{"formula": "tetragonal zircon BiVO4", "sg": "I41/amd", "case": "+3% uniaxial strain along [001]", "xc": "r2SCAN", "remark": "without LO-TO splitting", "highest-frequency Γ mode without LO–TO splitting [cm^-1]": 871, "experiment": "unstrained BiVO4 (I41/amd): highest zone-centre phonon = 858 cm⁻¹ (Raman)"}
{"formula": "AgHg2GaO4", "sg": "I-42m", "xc": "r2SCAN", "remark": "without LO-TO splitting", "highest-frequency Γ mode without LO–TO splitting [cm^-1]": 628}